Computed values

With PET-MAD-S 1.6 (machine-learned potential), we obtain for PdAuCuSn2 (P3m1) a heat of formation of -0.2 eV atom⁻¹.

With PET-OMat-S (machine-learned potential), we obtain for Ag2Al (Cm, No. 8) (remark: without LO-TO splitting) an ω_max(Γ) of 246 1/cm.

With r2SCAN, we obtain for wurtzite ZnTe an average lattice thermal conductivity at room temperature of 16.82 W/mK, a basal-plane (⊥ c) lattice thermal conductivity at room temperature of 16.80 W/mK, a c-axis component of the lattice thermal conductivity tensor at room temperature of 16.86 W/mK and a lattice thermal conductivity (κxx + κyy + κzz)/3 at room temperature with one isotope per element of 17.44 W/mK. In the lab, ZnTe (F-43m) shows a thermal conductivity of 18 W/(m K) (300 K) and a thermal conductivity of 0.18 W/(cm K), or 18 W/(m K) (300 K, lattice part).

With r2SCAN, we obtain for K2PbSnBi2 (P3m1, No. 156) (remark: without LO-TO splitting) an ω_max(Γ) of 148 1/cm.

With WC, we obtain for InAl2P3 (Immm, No. 71) (in the GaAl2P3 lattice) an electronic density of states near the Fermi level (within about 0.2 eV) of 0.409 states/eV per atom.

With r²SCAN+D3(BJ)-ATM, we obtain for HfTi2SiO8 (Cmm2, No. 35) a conduction-band effective mass of 1.43 m₀.

Calculations on GeV2C2Sn (P3m1) (on the lattice of GeSi2C2Sn) with PBEsol (remark: without LO-TO splitting) yield an ω_max(Γ) of 684 1/cm.

With PBEsol, we obtain for TiZr2 (P6/mmm, No. 191) (remark: without LO-TO splitting) an ω_max(Γ) of 174 1/cm.

With rigid-ion Morse (force field), we obtain for ordered BaSi0.25Ge0.75O3 (P1, No. 1) a B0 of 35 GPa.

With GW (G0W0 from HSE06), we obtain for Sn3SSe5 (R3, No. 146) a computed smallest valence-to-conduction band gap at the same k-point of 1.808 eV. Experiment gives Sn3SSe5 (alloy, P-3m1) an optical gap of 1.41 eV (300 K, piezoreflectance).

With SevenNet-l3i5 (machine-learned potential), we obtain for Hf5Cd (P4/mmm, No. 123) (uniaxially strained by +1% along [100]) a lowest Γ-point phonon frequency excluding acoustic modes (imaginary reported as negative) of 39.15 1/cm.

Calculations on MgPbTi2O6 (Pmm2, No. 25) with PBEsol yield an elastic-constant Debye temperature TD of 297.8 K.